DFT results

With DFT (LDA), we obtain for La3Ni4Si4 [Immm, #71] (compare: mixture) a calculated band gap in LDA of 0.00 eV. Experiment gives it a band gap of 0 eV (a metal, no gap).

Calculations on monoclinic VTe2 with r2SCAN+rVV10 yield a density of 6.50 g/cm³, an energy above competing phases of 95 meV/atom, a cohesive energy of 3.74 eV/atom and a states at Fermi level of 0.52 per eV per atom.

Calculations on Ba3Bi2O [Cmcm, #63] with r2SCAN+rVV10, for its lowest face yield a surface energy of 0.50 J/m² and a work function of 3.42 eV.

Calculations on the (310) surface of Mo3Ni [Pm-3n, #223] (NSP calculation) with DFT (r2SCAN) yield a work function of 4.37 eV.

Calculations on CoNiSi [Pnma] with DFT (r2SCAN) (remark: the magnetic order is undecided) yield a net magnetic moment of 0.42 μB per atom.

Calculations on the (123) surface of Cu5Al6 [Immm, #71] with DFT (r2SCAN) (remark: on (123), nearest to Al) yield a barrier to splitting gaseous N2 in r2SCAN of 1.18 eV, a transition-state energy for splitting N2 in r2SCAN of 1.180 eV and an energy of N2's fragments side by side in r2SCAN of -0.65 eV.

Calculations on MgCu7Al5 [Imm2, #44] with DFT (r2SCAN) yield a bulk modulus of 122 GPa.

With r2SCAN+rVV10, we obtain for the (01-18) surface of Ho4Se3 [R-3m, #166] a work function of 2.89 eV.

Calculations on V3Pd5 [Pbam, #55] with DFT (r2SCAN) yield a density of 9.72 g/cm³, an energy above competing phases of 44 meV/atom, a cohesive energy of 4.57 eV/atom and a states at Fermi level of 0.91 per eV per atom.

With DFT (r2SCAN), we obtain for Si7C [P-43m, #215] (remark: with most of the surface rearranged) an elongation of the equilibrium shape of 1, a flatness of the equilibrium shape of 1, a share of the equilibrium shape on its main form of face of 67 %, a mean surface energy of the equilibrium shape of 1.244 J/m², a formation energy of a 5 nm particle of 0.352 eV per atom and a sphericity of the equilibrium shape of 0.97.

Calculations on orthorhombic Ba2In2O5 (gap: G0W0, wavelength: 589, thickness: 500) with r2SCAN with independent particles and G0W0's gap yield a spread of the onset of absorption between polarisations of 0.16 eV, an absorption coefficient at 589 nm of 0.00 per μm, a limiting solar efficiency of a film 500 nm thick of 1.4 % and an electronic permittivity by independent particles of 3.81.

Calculations on the (010) surface of BaAg3Zn2 [Cmcm, #63] with r2SCAN+rVV10 yield a surface energy of 0.98 J/m².

Calculations on tetragonal SrTiO3 with the study of doping limits (r2SCAN, against HSE06's band edges) yield a n-type doping limit below the conduction-band bottom of -1.24 eV and a p-type doping limit above the valence-band top of 1.11 eV.

With HSE06+D3, we obtain for β-GeSe2 [P21/c] a calculated band gap of 2.42 eV. Experimentally, it has a band gap of 2.5 eV (crystalline).

With DFT (r2SCAN), we obtain for Li2BeCl4 [Pnma, #62] a net magnetic moment of 0.00 μB per atom.

With hybrid DFT (HSE06), we obtain for HfNbN3 [Pnma, #62] a volume of 10.5 Å³ per atom.

With DFT (r2SCAN), we obtain for a V_N× center in Mg4TiN4 [P-1, #2] a change of the net moment by a vacancy of 1 μB.

Calculations on the (221) surface of La2MgSi2 [P4/mbm] with DFT (r2SCAN) yield a surface energy of 1.14 J/m².

With DFT (r2SCAN), we obtain for an O_i center in NiRuS4 [P2_1/c, #14] a binding energy of one added O atom of -0.28 eV, a volume that one added O atom takes up of 11.5 Å³ and a change of the cell's net moment with one O atom added of 0.00 μB.

With DFT (r2SCAN), we obtain for Gd4Mg3Rh2 [P2/m] a shear modulus of 25 GPa and a Young's modulus of 64 GPa.

With derived from HSE06, and from the study of doping limits (r2SCAN, against HSE06's band edges), we obtain for Ag2HgSiS4 [I-42m, #121] a span between the two doping limits of 0.73 eV.

Calculations on Al2CO [R-3m, #166] with DFT (r2SCAN) yield a net magnetic moment of 0.00 μB per atom.

Calculations on the (001) surface of Sc6ZnTe2 [Pnma, #62] with r2SCAN+rVV10 yield a work function of 3.51 eV.

With DD-RSH-CAM with spin-orbit coupling, we obtain for ScInS3 [I4_1/amd, #141] a calculated band gap of 2.86 eV.